First-principles data

Within r2SCAN meta-GGA, Ba2MnNbO6 (Fm-3m) (spins alternating (111) planes) is found to have a net moment of 0.00 μB per atom.

Within r2SCAN meta-GGA, Pd2CoNiSb8 (P-1) is found to have a lattice constant a of 6.347 Å, a lattice constant b of 6.404 Å, a lattice constant c of 6.411 Å, a density of 8.316 g/cm³, a mean distance to the nearest neighbour of 2.566 Å and a shortest distance from Sb to its first shell of neighbours of 2.512 Å.

Within PET-OMat-S (machine-learned potential), Nb6CrOsRu4 (Immm) (remark: without LO-TO splitting) is found to have a top optical phonon of 234 cm⁻¹.

Within vdW-DF-cx, LaYAl2O6 (Imm2) (at 6 GPa) is found to have a mean electron mass of 0.75 electron masses.

Within HSE06 hybrid DFT, Sr2OTe (P4/nmm) is found to have a calculated band gap of 2.84 eV.

Within r²SCAN+SOC, GdAgO2 (P63/mmc) is found to have a calculated band gap of 2.84 eV.

NaBaAgSnS4 (I-4) was studied in PET-OMat-S (machine-learned potential), where its volume equals 26.5 Å³ per atom.

Experiment gives NaCl (Fm-3m) a highest zone-centre phonon of 164 cm⁻¹ (film, far-infrared transmission). halite (NaCl) (+1.5% biaxial strain in the (110) plane) was studied in DFT (PBEsol) (remark: without LO-TO splitting), where its top optical phonon equals 166 cm⁻¹.

HfNiSi2 (Cmcm) was studied in r2SCAN meta-GGA, where its volume equals 14.2 Å³ per atom.

Within rVV10, Sn3Te4 (R-3m) is found to have a density of states within about 0.2 eV of the Fermi level of 0.349 states/eV per atom.

GaSiP (R3m) was studied in DFT (PBEsol), where its mean electron mass equals 0.32 electron masses.

Ga7AlTeSe7 (P3m1) (at 4 GPa) was studied in rev-vdW-DF2, where its volume equals 23.2 Å³ per atom.

Si4AsN3O2 (P1) (P1 order with 54% unlike pairs) was studied in GW (G₀W₀@HSE06), where its calculated band gap equals 5.32 eV.

Mg3ZnO4 (Cmmm) (on the lattice of Mg3MnO4) was studied in HSE06 hybrid DFT, where its bulk modulus equals 150 GPa.

Li3AsSSe3 (Cc) was studied in DFT (PBEsol), where its energy of formation equals -0.66 eV per atom.

Ti2Au2AlIn (P-4m2) was studied in r2SCAN meta-GGA, where its volume equals 19.7 Å³ per atom.

Within r2SCAN meta-GGA, Ca2LaYMg4Si4 (C2/m) is found to have a density of states within about 0.4 eV of the Fermi level of 0.332 states/eV per atom.

C14H4S12 (P-1) was studied in DFT-LDA, where its calculated band gap equals 0.99 eV.

Within r²SCAN+D3(BJ)-ATM, Lu6P2SbAs3 (Cm) is found to have a density of states within about 0.4 eV of the Fermi level of 0.117 states/eV per atom.

Within HISS, RuCo4Ni5 (P3m1) is found to have a calculated band gap of 0.00 eV.

α-quartz SiO2 (P3_221) (+1.2% shear strain between [11-20] and [0001]) was studied in HLE17, where its median energy of the optical transitions equals 14.82 eV.

TiNb2Sn (P4_2/mmc) was studied in PET-OMat-S (machine-learned potential) (remark: doubtful: the cell is unstable against strain in DFT), where its elastic constant C44 equals 28.26 GPa, its Poisson's ratio (Hill average) equals 0.413, its longitudinal speed of sound in a polycrystal equals 4.651 km/s, its transverse speed of sound in a polycrystal equals 1.791 km/s and its elastic Debye temperature equals 227.9 K.

Within DFT (PBEsol), Mg12Ag2AlGa (Cmmm) (+1% biaxial strain in the (001) plane) is found to have a lattice constant a of 6.485 Å, a lattice constant b of 16.07 Å, a lattice constant c of 6.307 Å, a density of 3.052 g/cm³, a mean distance to the nearest neighbour of 2.940 Å and a shortest distance from Al to its first shell of neighbours of 2.898 Å.

Within SevenNet-l3i5 (machine-learned potential), Nb2CoIrNi8 (P-4m2) is found to have an energy of formation of -0.21 eV per atom.

Ag2SnSe2Te (Cmc2_1) was studied in DFT (PBEsol), where its energy of formation equals -0.14 eV per atom.

MoS2 (P-6m2) was studied in HSE06+D3(BJ), where its calculated smallest direct gap equals 2.184 eV and its median energy of the optical transitions equals 4.735 eV.

Y3PdCd2 (P4/mmm) was studied in WC (remark: doubtful: it includes the strain energy of another functional's geometry), where its energy of formation equals -0.54 eV per atom.

SrCdGe2As4 (P1) was studied in HSE06 hybrid DFT (remark: doubtful: it includes the strain energy of another functional's geometry), where its energy of formation equals -0.33 eV per atom.

HfIr (P4/mmm) was studied in DFT (PBEsol), where its elastic Debye temperature equals 252.1 K.

Within r2SCAN meta-GGA, SiGe7 (P-4m2) (+3% uniaxial strain along [001], other dimensions held) is found to have an energy relative to the unstrained cell of 7.610 meV/atom and a uniaxial stress, positive in tension of 3.932 GPa.

Within SevenNet-l3i5 (machine-learned potential), Ca2MgRhO6 (R-3) is found to have a volume of 11.8 Å³ per atom.

Within rev-vdW-DF2, ScSeCl7 (P1) (remark: doubtful) is found to have a hole mass (harmonic mean over directions) of 6.773 m_e.